Computed values

| Compound | Symmetry | Method | Computed bandgap energy [eV] | measured |
|---|---|---|---|---|
| Li7AlNb2O10 | P-1 | hybrid DFT (HSE06) | 5.60 | - |
| Sc4C3 | I-43d | DD-r2SCANH | 0.81 | - |
| K4Li2Ba3Mg3H18 | P-3m1 | DD-RSH-CAM with spin-orbit coupling | 3.99 | - |
| Pd3B2 | Ia-3 | DFT (r2SCAN) | 0.00 | - |
| Al2GeO5 | C2/c | hybrid DFT (HSE06) | 6.26 | - |
| Ba8Sr7Pb(O2)16 | P1 | DD-r2SCANH with spin-orbit coupling | 5.52 | - |
| AgBiS | Pnma | DFT (r2SCAN) | 0.13 | - |
| MgHgSn2As4 | I-4 | G0W0 with spin-orbit coupling | 0.31 | - |
| tetragonal thallium monosulfide | I4/mcm | hybrid DFT (HSE06) | 1.07 | band gap 0.94 eV (thermal gap from electrical transport) |
| Ba3PtZrSe3S3 | Cc | hybrid DFT (HSE06) | 2.38 | - |
| Be15Al4O21 | Cm | hybrid DFT (HSE06) | 8.77 | - |
| Li2PbSiO4 | I-42m | DFT (r2SCAN) | 3.79 | - |